{"compound": "ZrHf3O8", "space_group": "No. 38", "system": "uniaxial strain ε = -0.5% along [001]", "method": "DFT-PBE", "volume [Å³/atom]": 11.3}
{"compound": "Al8P7As", "space_group": "No. 25", "system": "uniaxial strain ε = +2% along [010]", "method": "DFT (r2SCAN)", "computed smallest direct gap [eV]": 1.736}
{"compound": "Ni4Pt", "space_group": "No. 166", "system": "biaxially strained by +1% in the (0001) plane", "method": "DFT-PBE", "volume [Å³/atom]": 12.3}
{"compound": "rhenium ditelluride", "system": "isolated sheet", "method": "DFT-PBEsol", "density of states within about 0.2 eV of the Fermi level [states/eV per atom]": 0.781}
{"compound": "Bi2AuSb2", "space_group": "No. 41", "method": "PBEsol+D3(BJ)", "computed band gap [eV]": 0.00}
{"compound": "SnCdTi4C2", "space_group": "No. 187", "method": "DFT (LDA)", "volume [Å³/atom]": 14.1}
{"compound": "TaMoPt2Se8", "space_group": "P-6m2", "system": "+1.6% uniaxial strain along [1-100]", "method": "rev-vdW-DF2", "density of states within about 0.4 eV of the Fermi level [states/eV per atom]": 0.552, "energy relative to the unstrained cell [meV/atom]": 1.731, "uniaxial stress, positive in tension [GPa]": 1.607}
{"compound": "SrBaPb2S6", "space_group": "I-42m", "method": "PBE+D3(BJ)", "remark": "doubtful", "density of states within about 0.2 eV of the Fermi level [states/eV per atom]": 0.046}
{"compound": "bismuth antimonide", "space_group": "No. 160", "method": "DFT-PBE", "bulk modulus [GPa]": 32}
{"compound": "AlW", "space_group": "No. 65", "method": "rev-vdW-DF2", "volume [Å³/atom]": 15.3}
{"compound": "VHf2N3", "space_group": "No. 10", "method": "PET-OMat-S (machine-learned potential)", "formation energy [eV/atom]": -1.53}
{"compound": "MgGeZnO3", "space_group": "No. 156", "method": "DFT-PBEsol", "lowest optical phonon at the zone centre (negative if imaginary) [cm⁻¹]": -61.20}
{"compound": "GeSi3", "space_group": "R3m", "system": "+1.2% biaxial strain in the (0001) plane", "method": "Tersoff (force field)", "volume [Å³/atom]": 21.0}
{"compound": "Sn3GeO8", "space_group": "No. 65", "system": "uniaxial strain ε = +1% along [010]", "method": "PET-OMAD-S (machine-learned potential)", "volume [Å³/atom]": 11.6}
{"compound": "Sn5Ge7", "space_group": "P3", "method": "GFN1-xTB (tight binding)", "elastic constant C44 [GPa]": 20.62}
{"compound": "wurtzite indium monophosphide", "space_group": "No. 186", "method": "DFT (r2SCAN)", "density [g/cm³]": 4.706, "mean distance to the nearest neighbour [Å]": 2.555, "lattice constant a [Å]": 4.167, "lattice constant c [Å]": 6.842, "mean distance from the P site to its 4 nearest neighbours [Å]": 2.556, "measured": "InP (F-43m): density 4.8 g/cm³ (given as specific gravity); InP (P63mc): a = 4.142, c = 6.801 Å (nanostructure, X-ray diffraction)"}
{"compound": "HfNbC2", "space_group": "C2/c", "method": "DFT-PBE", "computed band gap [eV]": 0.00}
{"compound": "thortveitite-type zinc pyrovanadate", "system": "uniaxial strain ∥ [100]: -3.6%, transverse dimensions constant", "method": "GW (G0W0@PBE)", "computed band gap [eV]": 3.53}
{"compound": "orthorhombic tridymite (silicon(IV) oxide)", "space_group": "No. 20", "system": "uniaxial strain ε = -0.8% along [100]", "method": "hybrid DFT (HSE06)", "computed smallest direct gap [eV]": 7.358, "measured": "unstrained SiO2 (P42/mnm): optical gap 8.75 eV (single crystal, 290 K, optical absorption threshold)"}
{"compound": "KNaAgI3", "space_group": "Pmm2", "method": "PET-MAD-S 1.6 (machine-learned potential)", "formation energy [eV/atom]": -1.24}
{"compound": "zinc-blende CdTe", "space_group": "F-43m", "system": "+2.4% uniaxial strain along [111]", "method": "PET-OMAD-S (machine-learned potential)", "energy relative to the unstrained cell [meV/atom]": 3.073, "uniaxial stress, positive in tension [GPa]": 1.222}
{"compound": "InY2N3", "space_group": "No. 164", "system": "P = 10 GPa", "method": "GW (G0W0@LDA)", "computed smallest direct gap [eV]": 2.893}
{"compound": "WSr2TeO8", "space_group": "No. 82", "method": "DFT-PBE", "remark": "doubtful: it includes the strain energy of another functional's geometry", "formation energy [eV/atom]": -2.20}
{"compound": "Zn2SSe", "space_group": "No. 156", "system": "biaxially strained by -2.4% in the (0001) plane", "method": "DFT-PBEsol", "remark": "without LO-TO splitting", "highest zone-center phonon frequency [cm-1]": 342}
{"compound": "Ga4TeSeS2", "space_group": "No. 156", "system": "+1.6% biaxial strain in (0001), no Poisson relaxation", "method": "PBE+D3(BJ)", "remark": "without LO-TO splitting", "highest zone-center phonon frequency [cm-1]": 316}
{"compound": "T2-Ta5B2Si", "method": "PET-OMat-S (machine-learned potential)", "lowest optical phonon at the zone centre (negative if imaginary) [cm⁻¹]": 126.0}
{"compound": "YNbN2S", "space_group": "P-6m2", "system": "-0.5% uniaxial strain along [0001]", "method": "MACE-MPA-0 (machine-learned potential)", "volume [Å³/atom]": 15.2}
{"compound": "W3Ti", "space_group": "No. 65", "method": "revTPSS", "density of states within about 0.2 eV of the Fermi level [states/eV per atom]": 0.752, "mean Fermi velocity [10⁵ m/s]": 4.790}
{"compound": "Al2GaB2As5", "space_group": "No. 44", "method": "DFT-PBEsol", "volume [Å³/atom]": 18.8}
{"compound": "Ga3InSe3S", "space_group": "No. 156", "system": "uniaxial strain ε = +3% along [1-100]", "method": "vdW-DF2", "energy relative to the unstrained cell [meV/atom]": 4.480, "uniaxial stress, positive in tension [GPa]": 1.598}
{"compound": "AlGa6N7", "space_group": "No. 12", "system": "biaxially strained by +0.5% in the (100) plane", "method": "DFT-PBE", "remark": "doubtful", "hole mass (harmonic mean over directions) [m_e]": 0.832}
{"compound": "Pb3CdSSe3", "space_group": "R3m", "method": "PET-OMAD-S (machine-learned potential)", "shear modulus (Hill average) [GPa]": 20.94, "Young's modulus (Hill average) [GPa]": 55.67, "elastic constant C11 [GPa]": 79.16, "elastic constant C12 [GPa]": 39.68, "elastic constant C13 [GPa]": 44.51, "elastic constant C33 [GPa]": 73.23}